Calculated properties

At the SevenNet-l3i5 (machine-learned potential) level, the yttrium zinc oxide YZn2O6 [P-31m] (remark: doubtful: it relaxed to a cell whose proportions differ from the given one's by over 8%) shows a volume per atom of 12 Å³ per atom.
According to PBEsol, ordered Cs2As0.5P2.5 [Cm] has a volume per atom of 35 Å³ per atom.
At the r2SCAN+D3(BJ) level, Sn2ZrTeSSe4 [Cm] shows a volume per atom of 27 Å³ per atom.
Experiment gives WCo3 (P63/mmc) a volume of 11.69 Å³/atom (diffraction). At the PBEsol level, the W-Co compound WCo3 [I4/mmm] shows a volume per atom of 11 Å³ per atom.
At the r²SCAN level, the Mg-Pd-Ga compound MgPdGa [P-62m] shows a volume per atom of 16 Å³ per atom.
According to r2SCAN+SOC, Ru2LaSi2N [I4/mmm] has a volume per atom of 16 Å³ per atom.
According to HSE06, Ba4LiAg3Cu4As8 [I-42m] has a volume per atom of 21 Å³ per atom.
According to PBEsol, Ga3B2NP4 [R3m] has a volume per atom of 15 Å³ per atom.
At the PBEsol level, Na2Li2CaBi2 [R-3m] shows a volume per atom of 26 Å³ per atom.
At the r²SCAN level, HfTi2ZrO8 [I-4] shows a volume per atom of 11 Å³ per atom.
At the PET-OMat-S (machine-learned potential) level, the zirconium niobium nickel silicide ZrNbNiSi2 [C2/m] shows a volume per atom of 15 Å³ per atom.
At the SevenNet-0 (machine-learned potential) level, Pd2Co2Ni2Si2Ge [Pm] shows a volume per atom of 13 Å³ per atom.